Computed values

When Ca₆HfO₈ (Fm3̄m) is calculated with DFT-r2SCAN (remark: without LO-TO splitting), the top zone-centre optical mode is 617 cm⁻¹.
We ran r2SCAN+rVV10 on ordered Cd₀.₂₅Zn₀.₇₅Se (P4̄m2) (remark: without LO-TO splitting) and found that its top zone-centre optical mode is 234 cm⁻¹.
We ran DFT-r2SCAN on AuF₄ (Fdd2) (remark: without LO-TO splitting) and found that its top zone-centre optical mode is 635 cm⁻¹.
We ran DFT-r2SCAN on ZrTi₃N (Pm3̄m) (remark: without LO-TO splitting) and found that its top zone-centre optical mode is 513 cm⁻¹.
When ordered In₀.₅Ga₀.₅F₂ (C2/c) is calculated with DFT-r2SCAN (remark: has imaginary modes; without LO-TO splitting), the top zone-centre optical mode is 553 cm⁻¹.
We ran DFT-r2SCAN on TiPtSi (F4̄3m) (remark: without LO-TO splitting) and found that its top zone-centre optical mode is 294 cm⁻¹.
We ran DFT-r2SCAN on MgAuO₂ (Cmmm) (remark: without LO-TO splitting) and found that its top zone-centre optical mode is 676 cm⁻¹.
We ran DFT-r2SCAN on LiTmSiO₄ (Pnma) (remark: without LO-TO splitting) and found that its top zone-centre optical mode is 1050 cm⁻¹.
We ran DFT-r2SCAN on Sr2Ni2ZrS5 (C2/m) (remark: without LO-TO splitting) and found that its top zone-centre optical mode is 339 cm⁻¹.
Measurements on Cu2CdGeSe4 (Pmn21) find a highest zone-centre phonon of 277 cm⁻¹ (powder, 295 K, micro-Raman). When tetragonal copper cadmium germanium selenide is calculated with DFT-r2SCAN (remark: without LO-TO splitting), the top zone-centre optical mode is 264 cm⁻¹.
We ran r2SCAN+U on NiGeF₄ (Pmn2₁) (remark: has imaginary modes; without LO-TO splitting) and found that its top zone-centre optical mode is 557 cm⁻¹.
We ran DFT-r2SCAN on Wadsley–Roth Nb₉VO₂₅ (remark: has imaginary modes; without LO-TO splitting) and found that its top zone-centre optical mode is 1001 cm⁻¹.
When AlIrBr₆ (C2) is calculated with r2SCAN+rVV10 (remark: without LO-TO splitting), the top zone-centre optical mode is 303 cm⁻¹.
We ran DFT-r2SCAN on BaMo2TeO9 (P21) (remark: without LO-TO splitting) and found that its top zone-centre optical mode is 942 cm⁻¹.
We ran DFT-r2SCAN on CuAuGa₂O₄ (P6̄m2) (remark: without LO-TO splitting) and found that its top zone-centre optical mode is 743 cm⁻¹.
When Mn₆SbO₁₂ (R3̄) is calculated with r2SCAN+U (remark: without LO-TO splitting), the top zone-centre optical mode is 744 cm⁻¹.